Simulation summary

rhombohedral Mn3Pd4NiGe2 (R-3m, no. 166) | DFT-PBE | mean atomic volume 14.6 Å^3/atom
monoclinic Rb3Mn2O2F7 (C2/c, no. 15) | PBE+U | magnetic moment per atom 0.43 μB/atom
MoReS4 (P-6m2), at 1 GPa | rev-vdW-DF2 | magnetic moment per atom 0.00 μB/atom
Ga4Al3As7 (Cm), -1.2% biaxial strain in the (100) plane | MACE-MPA-0 (machine-learned potential) | mean atomic volume 23.2 Å^3/atom
orthorhombic WMo3S6Te2 (Imm2, no. 44), biaxially strained by +3% in the (010) plane | DFT-HSE06 | computed E_gap 0.40 eV
HfSnSe2Te2, nanosheet | r2SCAN+rVV10 | computed E_gap 0.00 eV
NbSiC2 (P-4m2) | DFT-r2SCAN | D(E) averaged from about 0.2 eV below to about 0.2 eV above EF 0.662 states/eV per atom | avg. Fermi velocity vF 3.479 10⁵ m/s
tetragonal Bi2ScAlO6 (P4/mmm, no. 123), at 4 GPa | DFT-PBE | effective mass of electrons 0.17 mₑ
tetragonal BaSrRuTiO6 (I-4m2, no. 119) | DFT-PBE | mean atomic volume 12.7 Å^3/atom
monoclinic GaLu3O6 (Cm, no. 8) | DFT-PBEsol | effective mass of electrons 0.38 mₑ
monoclinic Zn2GeP2Cl2 (C2, no. 5) | DFT-PBE | effective mass of electrons 0.42 mₑ
In2PAs (P-4m2) | RPBE | mean atomic volume 29.3 Å^3/atom
trigonal HfSnSSe3 (P3m1, no. 156) | TPSS | hole eff. mass (directional harmonic avg.) 0.275 mₑ
orthorhombic Li8BaSrB4O12 (Cmmm, no. 65) | DFT-PBE | hole eff. mass (directional harmonic avg.) 2.371 mₑ
orthorhombic CoFe (Cmmm, no. 65), at 6 GPa | DFT-r2SCAN | magnetic moment per atom 2.28 μB/atom; vs measured: CoFe (Pm-3m) at ambient pressure: saturation moment per atom = 2.42 μB (ordered alloy)
monoclinic CsH2PO4 (P21/m, no. 11) | AM05 | computed E_gap 5.42 eV
SnMgO2 (P4mm), at 8 GPa | PBE+D3(BJ) | mean atomic volume 14.0 Å^3/atom
WS2, nanosheet, +3% in-plane biaxial strain | rev-vdW-DF2 | work function Φ 5.92 eV
monoclinic NbPtSe4 (P2/m, no. 10), at 1 GPa | DFT (LDA) | D(E) averaged from about 0.2 eV below to about 0.2 eV above EF 0.631 states/eV per atom
fcc Co | DFT-PBEsol | D(E) averaged from about 0.2 eV below to about 0.2 eV above EF 1.142 states/eV per atom | avg. Fermi velocity vF 3.742 10⁵ m/s | spin polarization near the Fermi level -73.84 % | modulus of rigidity (Hill average) 113.5 GPa | VRH-averaged elastic modulus E 293.5 GPa | C11 325.1 GPa; vs measured: Young's modulus = 199.7 GPa (β (fcc), 298 K), C11 = 225 GPa (298 K); Co (P63/mmc): shear modulus = 77 GPa (polycrystal, 298 K)
GaBN2 (P3m1) | PET-OMat-S (machine-learned potential) | C44 124.2 GPa | Hill-averaged Poisson ratio 0.278 | Vickers hardness (empirical model) 17.93 GPa | longitudinal sound speed in the polycrystalline material 8.687 km s⁻¹ | aggregate shear-wave velocity VS 4.817 km s⁻¹ | Debye temperature ΘD from the average sound velocity 773.6 K
hexagonal Zr5CuPb3 (P63/mcm, no. 193), at 0.5 GPa | DFT-PBE | lattice parameter along the a axis 8.771 Å | unit cell dimension c 5.945 Å | density 9.570 g/cm3 | average nearest-neighbour interatomic distance 2.862 Å | minimum first-shell coordination distance d_min of Cu 2.710 Å | largest Cu–ligand distance in the first coordination shell 2.972 Å
bcc W | DFT-r2SCAN | incompressibility 331 GPa; vs measured: bulk modulus = 310 GPa (bcc, 298 K)
rhombohedral AsGaSe2Te (R3m, no. 160) | PBE+D3(BJ) | density 6.138 g/cm3 | average nearest-neighbour interatomic distance 2.671 Å | lattice parameter along the a axis 3.821 Å | unit cell dimension c 27.61 Å | average distance from the As site to its 6 nearest neighbors 2.793 Å
SnTiSe4, nanosheet | DFT-PBEsol (remark: doubtful) | D(E) averaged from about 0.2 eV below to about 0.2 eV above EF 0.204 states/eV per atom
Mg4AlNbO8 (I-4), +1.12% shear strain between [001] and [100] | DFT-PBE | average nearest-neighbour interatomic distance 1.863 Å | minimum first-shell coordination distance d_min of Nb 1.860 Å | largest Nb–ligand distance in the first coordination shell 1.863 Å
rutile-type ZrO2 (P42/mnm) | MACE-MPA-0 (machine-learned potential) | ΔE (vs. C2/m phase) -4.07 meV atom⁻¹
monoclinic CaCdSi2O6 (C2/c, no. 15) | DFT (LDA) | density 4.286 g/cm3 | average nearest-neighbour interatomic distance 1.738 Å | lattice parameter along the a axis 9.981 Å | b 9.297 Å | unit cell dimension c 5.211 Å | β (conventional cell) 102.4 degrees
orthorhombic PtNiSi2 (Pmc21, no. 26), uniaxially strained by +1.2% along [010] | vdW-DF-cx | D(E) averaged from about 0.2 eV below to about 0.2 eV above EF 0.270 states/eV per atom
tetragonal NbNiAl2 (I-4m2, no. 119), +3% [110]/[001] shear strain | DFT-PBEsol | average nearest-neighbour interatomic distance 2.661 Å | minimum first-shell coordination distance d_min of Ni 2.663 Å | largest Ni–ligand distance in the first coordination shell 2.805 Å
rhombohedral Rb2Pd3CrO6 (R-3m, no. 166) | PBE+U | E_form -1.47 eV atom⁻¹
monoclinic In2Ga3Sb3N8 (Pm, no. 6), at the lattice parameters of In2Ga3Al3N8 | DFT-r2SCAN | computed E_gap 0.21 eV